| Compound | Symmetry | Case | Method | Remark | Result | observed |
|---|---|---|---|---|---|---|
| WSTe | R3m | +1% biaxial strain in the (0001) plane | r2SCAN+rVV10 | - | energy relative to the unstrained cell 2.851 meV/atom; mean in-plane stress, positive in tension 2.133 GPa | - |
| In2SeS | P63mc | at 2 GPa | PBE+D3(BJ) | without LO-TO splitting | highest zone-center phonon 282 cm-1 | - |
| YGaN2 | P3m1 | -1.2% biaxial strain in the (0001) plane | PBE | - | mean electronic relative permittivity 7.145 | - |
| TaWS2Se2 | - | nanosheet | PBE+SOC | - | density of states within about 0.2 eV of the Fermi level 0.463 states/eV per atom | - |
| GeSe | - | nanosheet, +2.4% uniaxial strain along a shortest lattice vector, other dimensions held | WC | - | ionization potential 4.58 eV | - |
| AlBN2 | P-4m2 | +2% biaxial strain in the (100) plane, other dimensions held | r2SCAN | - | energy relative to the unstrained cell 13.80 meV/atom; mean in-plane stress, positive in tension 13.37 GPa | - |
| bcc Fe | - | - | LDA | - | density of states within about 0.2 eV of the Fermi level 1.030 states/eV per atom; mean Fermi velocity 4.193 10⁵ m/s; spin polarisation near the Fermi level 33.09 %; shear modulus (Hill average) 116.7 GPa; Young's modulus (Hill average) 303.7 GPa; elastic constant C11 361.6 GPa | shear modulus 82 GPa (polycrystal, electrolytic), Young's modulus 212 GPa (polycrystal, 293 K, flexural resonance), C11 242 GPa (bcc, extrapolated to 0 K) |
| Cs2TlFeF6 | Fm-3m | - | LDA | - | largest spin moment on one atom 4.078 μB | - |
| CdO | Fm-3m | - | vdW-DF-cx | - | shear modulus (Hill average) 48.38 GPa; Young's modulus (Hill average) 130.5 GPa; elastic constant C11 216.2 GPa; elastic constant C12 108.2 GPa; elastic constant C44 44.93 GPa | - |
| ordered W0.75Mo0.25S1.75Se0.25 | P3m1 | +2% biaxial strain in the (0001) plane | GFN1-xTB (tight binding) | - | energy relative to the unstrained cell 9.224 meV/atom; mean in-plane stress, positive in tension 4.103 GPa | - |
| Bi | P63/mmc | - | PBE | - | energy relative to the R-3m structure 137.1 meV/atom | - |
| ScInGa2O6 | R3 | +1.5% shear strain between [1-100] and [11-20] | PBEsol | doubtful | hole mass (harmonic mean over directions) 1.716 m_e | - |
| HfZr | R-3m | - | SCAN | - | formation energy 0.07 eV/atom | - |
| KGaSe2 | I-42d | +0.8% biaxial strain in the (001) plane | RPBE | - | volume 32.4 Å³/atom | - |
| SnO2 | P6222 | - | r2SCAN | - | formation energy -1.39 eV/atom | SnO2 (tetragonal, P42/mnm): formation enthalpy -581 kJ/mol (293 K) |
| MoCrB4 | P6/mmm | - | PBE | - | computed band gap 0.00 eV | - |
| ordered In0.5Ga0.5Se0.5Te0.5 | R3m | - | PET-OMAD-S+D3(BJ) (machine-learned potential) | - | formation energy -0.34 eV/atom | - |
| zircon GdVO4 | - | - | PBE | doubtful | hole mass (harmonic mean over directions) 4.973 m_e | - |
| cubic spinel CuCr2O4 | - | +1.5% biaxial strain in the (111) plane | PBE | - | largest spin moment on one atom 2.643 μB; energy relative to the unstrained cell 3.663 meV/atom; mean in-plane stress, positive in tension 3.959 GPa | unstrained CuCr2O4 (Fddd): ordered moment 2.61 μB (for Cr, 2 K, neutron powder diffraction) |
| B1 SrS | - | - | GW (G0W0 from PBE) | - | computed smallest direct gap 4.594 eV | smallest direct gap 4.83 eV (NaCl structure, 2 K, at X) |
| PdGe | P63/mmc | started as wurtzite | PET-OMat-S (machine-learned potential) | - | energy relative to the Pnma structure 313.5 meV/atom | - |
| Ti2NiSi6 | I4/mmm | - | PET-OMat-S (machine-learned potential) | without LO-TO splitting | highest zone-center phonon 375 cm-1 | - |
| hexagonal Ni2In | P63/mmc | at 6 GPa | PBE | - | lattice constant a 4.265 Å; lattice constant c 5.178 Å; density 9.455 g/cm³; mean distance to the nearest neighbour 2.505 Å; shortest distance from Ni to its first shell of neighbours 2.462 Å; longest distance from Ni to its first shell of neighbours 2.782 Å | Ni2In (β, Ni2In type, P63/mmc) at ambient pressure: a = 4.179, c = 5.131 Å |
| Ca3WO6 | R-3 | +2% biaxial strain in the (0001) plane, other dimensions held | r2SCAN | - | mean in-plane stress, positive in tension 5.157 GPa | - |
| CuPt-type In0.5Ga0.5As | - | - | PBEsol | - | bulk modulus 60 GPa | - |
| NaMnBi | P4/nmm | -1.5% biaxial strain in the (110) plane | TASK | - | magnetic moment 0.00 μB/atom | - |
| 4H-Cu | P63/mmc | +1% uniaxial strain along [11-20] | LDA | without LO-TO splitting | highest zone-center phonon 275 cm-1 | - |
| AsMn2SbO6 | R3m | +3% biaxial strain in the (0001) plane | PBE | - | strain normal to the (0001) plane -2.102 % | - |
| MnFe5Sn2Ge2 | Cm | - | RPBE | - | magnetic moment 1.11 μB/atom | - |
| stannite Cu2MnSnSe4 | I-42m | - | PBEsol | - | volume 22.9 Å³/atom | - |
| ordered Mg0.5Zn0.5O | P3m1 | +1% biaxial strain in the (0001) plane, other dimensions held | rigid-ion Morse (force field) | - | energy relative to the unstrained cell 2.261 meV/atom; mean in-plane stress, positive in tension 2.998 GPa | - |
| Rb4EuCl6 | R-3c | - | PBE+U | - | volume 35.7 Å³/atom | - |